First-principles data

formula	space group	case	functional	calculated E_gap [eV]	expt.
Sb2Si3S9	P63/m	(0001)-plane biaxial strain: -2%	DD-PBE0	2.81	-
In4GaAsSb4	Imm2	+0.8% biaxial strain in the (001) plane	BLYP+D3(BJ)	0.00	-
tantalum pentoxide (Ta2O5)	P-1	keeping the V2O5 lattice	HSE06+D3	4.77	unstrained Ta2O5 (Amm2): band gap 4.0 eV (powder, diffuse reflectance)
lonsdaleite (carbon)	P63/mmc	-	DFT-PBEsol	3.05	C (diamond, Fd-3m): band gap 5.45 eV (298 K)